Simulation summary

ordered Ba0.5Ca0.5Ge2O5 [P1]
functional: r²SCAN
remark: doubtful
hole eff. mass (directional harmonic avg.): 3.237 m_0

GeSe2O6 [P21/c], +0.5% biaxial strain in the (100) plane
functional: GGA-PBEsol
computed E_gap: 3.99 eV
lab value: unstrained GeSe2O6 (P21/c): band gap = 5.27 eV (powder, optical diffuse reflectance)

Pt4AuCu [P4/mmm]
functional: PET-MAD-S 1.6 (machine-learned potential)
cell volume per atom: 15.1 A^3/atom

V3Cr [Immm]
functional: LDA
N(E) within ~0.2 eV of EF: 1.244 states/eV per atom
average Fermi velocity: 3.261 10⁵ m/s

Pd5Ag4 [I4/mmm]
functional: GGA-PBEsol
cell volume per atom: 15.4 A^3/atom

PtAu5 [C2/m], at 4 GPa
functional: GGA-PBEsol
cell volume per atom: 16.3 A^3/atom

Ga4TeSeS2 [Cm], -1% biaxial strain in the (100) plane
functional: HSEsol
computed E_gap: 1.88 eV

La2Ag3Cu [Cm]
functional: LDA
N(E) within ~0.2 eV of EF: 0.735 states/eV per atom